PBEsol+SOC predicts that PuSb (P4/mmm) has a net magnetic moment of 2.7 μB/atom. In experiments on PuSb (Fm-3m), the saturation moment per atom is 0.335 μB (magnetization along the easy [100] axis).
DFT-LDA predicts that FeGeIr2 (Fm-3m) has a net magnetic moment of 0.9 μB/atom.
DFT (r2SCAN) gives MnCoGe (Pnma) a net magnetic moment of 1.3 μB/atom. Experimentally, it has a saturation moment per atom of 1.287 μB (orthorhombic TiNiSi-type, literature measurement).
DFT (PBEsol) predicts that F2HgMn (C2/m) (+1% equibiaxial strain in (001)) has a net magnetic moment of 0.0 μB/atom.
SOGGA gives Au5Cr3 (Cmmm) (at 6 gigapascals) (remark: not the ground state) a net magnetic moment of 1.5 μB/atom.
HSE03 predicts that Co2O3Sr (Cmmm) (sheared by +2.25% between the [001] and [010] axes) (remark: doubtful) has a net magnetic moment of 0.6 μB/atom.
DFT-LDA gives Fe2MnPdPt2 (P4mm) (cell parameters taken from MnFe2PdNi2) a net magnetic moment of 1.4 μB/atom.
OFR2 gives Cr3NPt (P-4m2) a net magnetic moment of 0.0 μB/atom.
vdW-DF2 gives AlCa2IrO6 (C2/m) a net magnetic moment of 0.1 μB/atom.
DFT (r2SCAN) gives CoFeZr (Imma) a net magnetic moment of 0.9 μB/atom.
DFT (r2SCAN) gives Ag2Cu3Ru (P3m1) a net magnetic moment of 0.2 μB/atom.
DFT-LDA predicts that Zr2TiCu3 (P4/mmm) has a net magnetic moment of 0.0 μB/atom.
DFT (PBEsol) gives BrCl3CuFe (P1) a net magnetic moment of 0.0 μB/atom.
DFT (PBEsol) predicts that ordered VPtS3Te0.5Se0.5 (Cm) has a net magnetic moment of 0.2 μB/atom.
DFT (r2SCAN) predicts that CrP2Se6 (R3) has a net magnetic moment of 0.2 μB/atom.
DFT (r2SCAN) predicts that U2Rh2Sn (P4/mbm) (+4.5% biaxial strain in the (001) plane) has a net magnetic moment of 0.8 μB/atom.